Calculated properties

Lu4FeI4 (space group Ibam) | r²SCAN+rVV10 | calculated band gap E_g: 0.59 eV
RbPaSe3 (space group Pnma, orthorhombic) | HSE06 | calculated band gap E_g: 2.25 eV
potassamide (KNH2) (space group P21/m, monoclinic), start: HSE06 | GW (G0W0 from HSE06) | calculated band gap E_g: 5.45 eV
SrPa2O6 (space group I4/mmm, tetragonal) | DD-r²SCANH with spin-orbit coupling | calculated band gap E_g: 4.26 eV
ordered Sr0.25Ca0.75S (space group Pm-3m, cubic) | an optimally tuned hybrid with spin-orbit coupling | calculated band gap E_g: 4.23 eV
FeTiTe2 (space group P-3m1) | r2SCAN | calculated band gap E_g: 0.00 eV
titanium disulphide (TiS2) (space group Pa-3, cubic) | PBE | calculated band gap E_g: 0.00 eV; vs measured: TiS2 (P-3m1): band gap 0.2 eV (approximate, degenerate semiconductor)
PdSn2 (space group Pa-3, cubic) | r2SCAN | calculated band gap E_g: 0.00 eV; vs measured: PdSn2 (phase not stated): band gap 0 eV (a metal, no gap)
CuMgMn4Ge2O12 (space group P1, triclinic) | r2SCAN | calculated band gap E_g: 0.17 eV
Ti5Sb3Se (space group P63/mcm) | r2SCAN | calculated band gap E_g: 0.00 eV
Cs2AgLuCl6 (space group Fm-3m, cubic) | r2SCAN | calculated band gap E_g: 4.23 eV
rubidium germanium trichloride (RbGeCl3) (space group R3c, rhombohedral) | HSE06 | calculated band gap E_g: 3.88 eV; vs measured: RbGeCl3 (P21/m): optical gap 3.9 eV (powder, UV-visible absorption edge)